In2AlGaSb3As (Amm2) by DFT-r2SCAN => volume 30.3 Å³ per atom
monoclinic ordered AlAs0.5Sb0.5 (Cm), Cm order with 50% unlike pairs by MACE-MPA-0 (machine-learned potential) => volume 26.4 Å³ per atom
rhombohedral Li2CuInAs2 (R3m), at 10 GPa by PET-MAD-S 1.6 (machine-learned potential) => volume 16.1 Å³ per atom
monoclinic Mg6O5S (P2/m), -1.5% uniaxial strain along [010] by DFT-PBEsol => volume 10.6 Å³ per atom
orthorhombic ScNiP (Pnma) by DFT-PBE => volume 14.1 Å³ per atom
rhombohedral Hf2Mo2CN3 (R-3m) by DFT-PBEsol => volume 10.8 Å³ per atom
PtNi3Ge2Si2 (Amm2) by DFT-PBE => volume 13.4 Å³ per atom
orthorhombic In2Ga2SeTe3 (Fmm2), -0.75% biaxial strain in the (001) plane by PET-OMAD-S+D3(BJ) (machine-learned potential) => volume 25.3 Å³ per atom
W2SeTe3 (C2/m) by rev-vdW-DF2 => volume 24.4 Å³ per atom
PdSe2 (Pa-3) by PET-OMat-S (machine-learned potential) => volume 20.6 Å³ per atom [observed: PdSe2 (Pbca): volume 21.20 Å³/atom (diffraction)]
orthorhombic ordered W0.5Mo0.5 (Cmmm) by DFT-PBEsol => volume 15.5 Å³ per atom
zinc-blende GeC (F-43m) by MACE-MPA-0 (machine-learned potential) => volume 12.4 Å³ per atom
trigonal HfGe (P-3m1) by DFT-PBE => volume 20.5 Å³ per atom
cubic Hg3Sb2 (Pn-3m) by DFT-r2SCAN => volume 31.8 Å³ per atom
tetragonal PbCaZr2O6 (P4/mmm) by DFT-PBE => volume 14.3 Å³ per atom
orthorhombic Ti2PtNiSi2 (Pmn2_1), +1.5% biaxial strain in the (010) plane by SCAN => volume 13.9 Å³ per atom
monoclinic ordered NiGe0.5Si0.5 (P2_1/m), at 6 GPa by PET-MAD-S 1.6 (machine-learned potential) => volume 12.2 Å³ per atom
monoclinic Cu2Al2SbPCl2 (C2) by DFT-PBE => volume 26.0 Å³ per atom
orthorhombic ordered Hf0.25Ti0.75O2 (Cmmm), -0.75% biaxial strain in the (010) plane by CHGNet 0.3.0 (machine-learned potential) => volume 11.0 Å³ per atom
beta′-MoO3 (P2_1/c), +1% biaxial strain in the (001) plane by DFT-PBEsol => volume 13.9 Å³ per atom [observed: unstrained MoO3 (P21/c): volume 13.18 Å³/atom (diffraction)]
InGaPSb (Pmm2) by MACE-MPA-0 (machine-learned potential) => volume 28.0 Å³ per atom
Pb3Ga5 (C222) by DFT (LDA) => volume 22.2 Å³ per atom
fcc Ir (Fm-3m), at 4 GPa by MEAM (force field) => volume 14.0 Å³ per atom [observed: Ir (Fm-3m) at ambient pressure: volume 14.15 Å³/atom (diffraction)]
cubic perovskite CsMgF3 by DFT-PBEsol => volume 14.6 Å³ per atom